With AM05, we obtain for Mo₄N₃ (space group I4/mmm, #139) an average volume per atom of 10.7 Å³/atom.

With PET-OMat-S (machine-learned potential), we obtain for Ru₅Rh (space group P6̄m2, #187) an average volume per atom of 13.8 Å³/atom.

Calculations on cubic Cs₃Sb ([110] axis strained uniaxially by -2%) with PET-OMat-S (machine-learned potential) yield an average volume per atom of 50.9 Å³/atom.

Calculations on wurtzite AlAs (space group P63mc) (-1.5% biaxial strain in the (0001) plane) with rev-vdW-DF2 yield an average volume per atom of 22.9 Å³/atom. In the lab, unstrained AlAs (F-43m) shows a volume of 22.67 Å³/atom (diffraction).

Calculations on L12 Co₃Pt (at p = 20 GPa) with DFT (r2SCAN) yield an average volume per atom of 11.3 Å³/atom.

With DFT (r2SCAN), we obtain for V₂CN (space group P4/mmm, #123) (biaxially strained by -2.4% in the (110) plane) an average volume per atom of 8.5 Å³/atom.

With DFT (PBE), we obtain for Pd₅PbGa (space group R3m, #160) an average volume per atom of 16.8 Å³/atom.

With DFT (LDA), we obtain for Ta₂SbVO₁₀ (space group Pm, #6) (at p = 20 GPa) an average volume per atom of 10.5 Å³/atom.

Calculations on SrBiFeMnO6 (space group R3) (-1.5% uniaxial strain along [0001]) with DFT (PBE) yield an average volume per atom of 12.0 Å³/atom.

With DFT (PBEsol), we obtain for cubic Ca₃PCl₃ an average volume per atom of 25.4 Å³/atom. Experimentally, it has a volume of 26.22 Å³/atom (diffraction).

With DFT (PBE), we obtain for GeOSe (space group P4/nmm, #129) an average volume per atom of 21.2 Å³/atom.

Calculations on CrMoO₆ (space group P4/n, #85) with SevenNet-l3i5 (machine-learned potential) (remark: doubtful: it relaxed to a cell whose proportions differ from the given one's by over 8%) yield an average volume per atom of 14.4 Å³/atom.

Calculations on BaLaBi (space group I4/mmm, #139) with MACE-MPA-0 (machine-learned potential) yield an average volume per atom of 39.9 Å³/atom.

Calculations on NbMo₂Se₄ (space group C2/m, #12) ([001] axis strained uniaxially by +3%) with SevenNet-l3i5 (machine-learned potential) yield an average volume per atom of 20.3 Å³/atom.

With PET-MAD-S 1.6+D3(BJ) (machine-learned potential), we obtain for KCsClI (space group P4/mmm) an average volume per atom of 45.2 Å³/atom.

Calculations on hexagonal WN (space group P6̄m2, #187) with DFT (PBEsol) yield an average volume per atom of 10.1 Å³/atom. In the lab, it shows a volume of 10.23 Å³/atom (diffraction).

With SevenNet-0 (machine-learned potential), we obtain for Sn₃S₂Se (space group C2/m, #12) (C2/m ordered phase) an average volume per atom of 26.2 Å³/atom.

With DFT (PBEsol), we obtain for In₂GaAs₂Sb (space group P3m1, #156) an average volume per atom of 28.4 Å³/atom.

Calculations on Hf2ZrS6 (space group R-3) (+2.25% biaxial strain in the (0001) plane) with PET-OMat-S+D3(BJ) (machine-learned potential) yield an average volume per atom of 22.3 Å³/atom.

Calculations on YSc₂AlN₄ (space group P2, #3) with DFT (PBE) yield an average volume per atom of 11.9 Å³/atom.

With DFT (PBE), we obtain for W₃MnB₂C (space group Cmcm, #63) an average volume per atom of 10.4 Å³/atom.

Calculations on CsAuSe (space group Cmcm, #63) with DFT (PBE) yield an average volume per atom of 39.5 Å³/atom. Experimentally, CsAuSe (Cmcm) has a volume of 35.34 Å³/atom (diffraction).

Calculations on low quartz (SiO₂) with PBE+D3 yield an average volume per atom of 12.1 Å³/atom. In experiments on it, the volume is 12.56 Å³/atom (diffraction).

With DFT (r2SCAN), we obtain for Cd₂Sn₂AsP₃ (space group Cm, #8) an average volume per atom of 26.3 Å³/atom.

With PET-OMat-S (machine-learned potential), we obtain for PtCd₂ (space group Fm3̄m, #225) an average volume per atom of 22.5 Å³/atom.

With DFT (LDA), we obtain for AlGa3As4 (space group Pm) an average volume per atom of 22.3 Å³/atom.

Calculations on NaLiGa₂Te₄ (space group I4̄, #82) with PET-MAD-S 1.6 (machine-learned potential) yield an average volume per atom of 32.2 Å³/atom.

Calculations on Li₆NSb (space group P6̄m2, #187) with PET-OMat-S (machine-learned potential) yield an average volume per atom of 14.6 Å³/atom.

With PET-MAD-S 1.6 (machine-learned potential), we obtain for HfNb₂Mo₃N₆ (space group P3m1, #156) ([11̄00] axis strained uniaxially by -1.5%) an average volume per atom of 10.5 Å³/atom.

With DFT (r2SCAN), we obtain for Hf₄CN₃ (space group C2/m, #12) (42% unlike-species pairs, C2/m ordering) an average volume per atom of 11.7 Å³/atom.

With PET-OMat-S+D3(BJ) (machine-learned potential), we obtain for WMoS2Se2 (space group P3m1) (+1% uniaxial strain along [11-20]) an average volume per atom of 18.8 Å³/atom.

Calculations on ordered PbS₀.₅Se₀.₅ (space group C2/m, #12) with DFT (PBEsol) yield an average volume per atom of 27.0 Å³/atom.